Calculated properties

* PtSn3P2 [P1], Ge_P defect (site 1 of 4), 25% Ge: r2SCAN a 5.422 Å, b lattice parameter 6.124 Å, c-axis lattice parameter 8.940 Å, ⟨d⟩ from the doped site to its 4 NNs 2.594 Å, ΔV/V (per-atom volumes) 1.539 %
* ordered Ta0.5Nb0.5Cr2 [F-43m], vanadium-for-Ta substitution, 1 in 4: PBEsol a 6.834 Å, ⟨d⟩ from the doped site to its 16 NNs 2.845 Å, ΔV/V (per-atom volumes) -1.157 %
* ordered Si0.5Sn0.5 [Cm]: PBEsol a 7.307 Å, b lattice parameter 4.219 Å, c-axis lattice parameter 17.57 Å
* orthorhombic tridymite (silica) [C2221]: PBE a 5.034 Å, b lattice parameter 8.908 Å, c-axis lattice parameter 8.410 Å, density 2.116 g/cm^3, mean nearest-neighbour (NN) spacing 1.631 Å, minimum atomic pair distance r_min 1.625 Å; vs measured: a = 5.034, b = 8.755, c = 8.212 Å (diffraction, on the paper's own axes), density 2.26 g/cm³ (α-tridymite, natural mineral)
* ordered Ge0.75Si0.25 [Pmn21]: PBEsol a 3.957 Å, b lattice parameter 6.533 Å, c-axis lattice parameter 6.851 Å, density 4.612 g/cm^3, mean nearest-neighbour (NN) spacing 2.406 Å, average distance d_avg from Si to the 4 nearest atoms 2.408 Å
* aluminum antimonide [F-43m]: PBEsol a 6.169 Å; vs measured: a = 6.136 Å (sphalerite, 298 K)
* TaNbC2 [P-6m2]: r2SCAN a 3.053 Å, c-axis lattice parameter 5.733 Å, density 10.69 g/cm^3, mean nearest-neighbour (NN) spacing 2.269 Å, average distance d_avg from Nb to the 6 nearest atoms 2.278 Å
* diamond-cubic germanium [Fd-3m], In_Ge defect, 1 in 32: PBEsol a 5.711 Å, ⟨d⟩ from the doped site to its 4 NNs 2.570 Å, ΔV/V (per-atom volumes) 1.248 %
* WMoN2 [P63/mmc], C substituting for N, 1 in 16: PBEsol a 2.841 Å, c-axis lattice parameter 11.37 Å, ⟨d⟩ from the doped site to its 6 NNs 2.153 Å, ΔV/V (per-atom volumes) 0.192 %
* WNbSe2Te2 [P3m1]: PBE+D3(BJ) a 3.451 Å, c-axis lattice parameter 13.22 Å
* TaNbO5 [Pm], Mo_Ta defect, 1 in 4: PBE a 3.885 Å, b lattice parameter 3.870 Å, c-axis lattice parameter 6.807 Å, ⟨d⟩ from the doped site to its 6 NNs 1.974 Å, ΔV/V (per-atom volumes) -0.263 %
* In2Ga2P3As [Amm2]: PBEsol a 4.033 Å, b lattice parameter 8.041 Å, c-axis lattice parameter 11.49 Å, density 4.787 g/cm^3, mean nearest-neighbour (NN) spacing 2.430 Å, average distance d_avg from In to the 4 nearest atoms 2.544 Å